{"formula": "(010) TiNbSi2 surface", "sg": "Immm", "case": "t_film = 8.9 Å", "xc": "vdW-DF2", "theoretical bandgap energy [eV]": 0.0}
{"formula": "(10-10) Hf2ZrC3 surface", "sg": "P-3m1", "case": "t_film = 11.4 Å", "xc": "GGA-PBE", "surface formation energy [J/m^2]": 3.9}
{"formula": "Ru2Al3", "sg": "I4/mmm", "case": "neutral Al-site vacancy (next to 6 Al and 8 Ru), 45-atom host supercell, Ru-rich regime", "xc": "GGA-PBEsol", "defect formation enthalpy ΔHf [eV]": 3.4}
{"formula": "Ge2SSe", "sg": "Pmc21", "case": "two-dimensional crystal, 1-layer", "experimental value": "Ge2SSe (alloy, Pnma): ionisation energy = 5.6 eV (XPS)", "xc": "rVV10", "VBM depth below vacuum [eV]": 4.9}
{"formula": "Sc9Al9SN17", "sg": "P31m", "xc": "LAK", "theoretical largest Eg near the Fermi energy [eV]": 2.873, "theoretical energy of the lowest unoccupied state relative to the highest occupied state [eV]": 0.000}
{"formula": "(11-20) InAlNSb surface", "sg": "P3m1", "case": "t_film = 7.7 Å", "xc": "GGA-PBEsol", "mean nearest-neighbour distance [Å]": 2.104, "film thickness measured between the outermost atomic centers [Å]": 7.383, "shortest interatomic distance [Å]": 1.798}
{"formula": "In2PAs", "sg": "P3m1", "case": "(11-20) surface, 6.3 Å film", "xc": "PBE0@PBE", "theoretical direct band gap [eV]": 2.622}
{"formula": "Pt2GeSi", "sg": "Pm", "xc": "GGA-PBEsol", "N(E) within ~0.4 eV of EF [states/eV per atom]": 0.273}